DFT results

tellurium (space group P3_121, trigonal), uniaxially strained by +0.5% along [0001] by HSE06 hybrid DFT → cell parameter a 4.651 angstrom, c-axis lattice parameter 5.834 angstrom, density 5.816 g/cm^3, mean nearest-neighbour distance 2.797 angstrom, shortest center-to-vertex distance in the Te coordination polyhedron 2.797 angstrom, largest Te–ligand distance in the first coordination shell 2.797 angstrom; vs observed: unstrained Te (P3121): a = 4.45, c = 5.93 Å (298 K); unstrained Te (metallic, P3121): density 6.25 g/cm³ (293 K)
Pb2AsI (space group R3m, rhombohedral), in the Ca2AsI lattice by vdW-DF3-opt1 → density of states within about 0.2 eV of the Fermi energy 0.053 states/eV per atom
BaMgOS (space group P6_3mc, hexagonal), in the BaCdOS lattice by mTASK → theoretical band gap 6.1 eV
ZrNbZn (space group I4mm) by HSE06 hybrid DFT (remark: without LO-TO splitting) → highest Γ-point phonon frequency 206 cm⁻¹
NiAs-type cobalt monoantimonide by GGA-PBEsol → bulk modulus B 153 GPa
Zr4NiCu (space group Cmmm, orthorhombic) by GGA-PBEsol → density of states within about 0.2 eV of the Fermi energy 0.764 states/eV per atom, modulus of rigidity (Hill average) 46.80 GPa, VRH Young's modulus 124.8 GPa, Poisson's ratio (Voigt–Reuss–Hill average) 0.333, aggregate compressional wave velocity VP 5.036 km s⁻¹, polycrystalline transverse sound velocity 2.520 km s⁻¹
PdIn (space group Pm-3m) by r2SCAN meta-GGA → density of states within about 0.2 eV of the Fermi energy 0.310 states/eV per atom, Fermi-surface average of vF 11.15 10⁵ m/s, intraband plasma frequency ωp (isotropic average) 8.034 eV, orientationally averaged ρλ figure of merit 8.976 10⁻¹⁶ Ω m², energy difference ΔE with respect to the P213 phase 6.58 meV per atom
TaNbCo4Al6 (space group I4/mmm, tetragonal), -1% biaxial strain parallel to (100) by r2SCAN meta-GGA (remark: without LO-TO splitting) → highest Γ-point phonon frequency 417 cm⁻¹
CsAuZnTe2 (space group Cmme) by GGA-PBEsol (remark: without LO-TO splitting) → highest Γ-point phonon frequency 194 cm⁻¹
CsHgBiF6 (space group P312, trigonal) by DFT-LDA (remark: doubtful) → hole effective mass (harmonic mean over directions) 4.617 m0
BaCuSn (space group Imm2), on the lattice of BaAgSn by GGA-PBEsol (remark: doubtful) → electron-phonon coupling constant λ 0.287, electronic mean free path at T = 300 K 10.15 nm
PbSi3CGe3 (space group Pmm2), +2.4% biaxial strain in the (100) plane by GFN1-xTB (tight binding) → density of states within about 0.2 eV of the Fermi energy 0.025 states/eV per atom, total energy per atom referenced to zero strain 11.39 meV per atom, average in-plane normal stress (+ tensile, − compressive) 3.301 GPa
Sn2GeSi (space group R3m), -3% biaxial strain in the (0001) plane by r2SCAN meta-GGA → total energy per atom referenced to zero strain 24.09 meV per atom, average in-plane normal stress (+ tensile, − compressive) -4.742 GPa
GeSi3 (space group P-6m2) by PET-MAD-S 1.6 (machine-learned potential) → mean atomic volume 21 Å3/atom
ZrVSi (space group P4/nmm, tetragonal) by OFR2 → mean atomic volume 16 Å3/atom; vs observed: volume 16.41 Å³/atom (diffraction)
In3GaSbAs3 (space group Amm2) by PET-OMat-S (machine-learned potential) → lowest Γ-point phonon frequency excluding acoustic modes (imaginary reported as negative) 38.38 cm⁻¹
Sb3S2 (space group I4/mmm, tetragonal) by r2SCAN meta-GGA (remark: doubtful: it includes the strain energy of another functional's geometry) → formation enthalpy 0.2 eV per atom
antiperovskite Ca3SnO (space group Pm-3m, cubic), uniaxially strained by -4.5% along [111] by rev-vdW-DF2 → lowest Γ-point phonon frequency excluding acoustic modes (imaginary reported as negative) 109.9 cm⁻¹
HfTi3Pd2 (space group P4mm, tetragonal) by r2SCAN meta-GGA → electron-phonon resistivity at 300 K 22 micro-ohm cm
Hf2ZrSeTe5 (space group P3m1, trigonal) by DFT-LDA → mean atomic volume 27 Å3/atom
CaCdO2 (space group R-3m) by HSE06 hybrid DFT → theoretical band gap 3.3 eV; vs observed: Cd0.5Ca0.5O (alloy, Fm-3m): optical gap 2.83 eV
bismuth(III) phosphate (space group Cmcm, orthorhombic) by GGA-PBEsol → static relative permittivity 41
magnesium peroxide (space group Pa-3, cubic), uniaxially strained by -1.5% along [001] by WC → lowest Γ-point phonon frequency excluding acoustic modes (imaginary reported as negative) 211.1 cm⁻¹
GeSnS3Te (space group P3m1, trigonal), -1.5% biaxial strain parallel to (0001) by r2SCAN+D3(BJ) → lowest Γ-point phonon frequency excluding acoustic modes (imaginary reported as negative) 24.84 cm⁻¹
Cu3Au-type TiIr3, at 2 GPa by HSE12 → density of states within about 0.2 eV of the Fermi energy 0.413 states/eV per atom, Fermi-surface average of vF 6.344 10⁵ m/s
AuAlSe2 (space group P42/m) by vdW-DF2 → bulk modulus B 11 GPa
K4ZnP2 (space group R-3m, rhombohedral) by HSE06 hybrid DFT → theoretical minimum direct band gap 1.835 eV
MoP (space group P-6m2), +1% biaxial strain in the (0001) plane by HSE06 hybrid DFT → density of states within about 0.2 eV of the Fermi energy 0.306 states/eV per atom, Fermi-surface average of vF 7.515 10⁵ m/s, total energy per atom referenced to zero strain 3.974 meV per atom, average in-plane normal stress (+ tensile, − compressive) 4.339 GPa
RbScO2 (space group P6_3/mmc, hexagonal) by GGA-PBEsol → lowest Γ-point phonon frequency excluding acoustic modes (imaginary reported as negative) 70.30 cm⁻¹, average κL at 300 K 7.960 W m-1 K-1, phonon thermal conductivity perpendicular to the c-axis at 300 K 8.806 W m-1 K-1, lattice contribution to the c-axis thermal conductivity at 300 K 6.269 W m-1 K-1, orientation-averaged phonon thermal conductivity at 300 K for isotopically pure material 8.015 W m-1 K-1
γ-TiCu (space group P4/nmm), +4.5% shear strain between [100] and [001] by TM → density of states within about 0.2 eV of the Fermi energy 0.606 states/eV per atom, Fermi-surface average of vF 3.734 10⁵ m/s, total energy per atom referenced to zero strain 8.919 meV per atom, shearing stress (τ) 4.360 GPa
Sc2Mn2RuSn (space group C2/m, monoclinic) by HISS → density of states within about 0.4 eV of the Fermi energy 0.318 states/eV per atom, spin polarization near the Fermi level -28.55 %, largest local spin magnetic moment μ_spin 4.242 μB
BaGa5 (space group P6/mmm) by LDA (VWN) → density of states within about 0.2 eV of the Fermi energy 0.479 states/eV per atom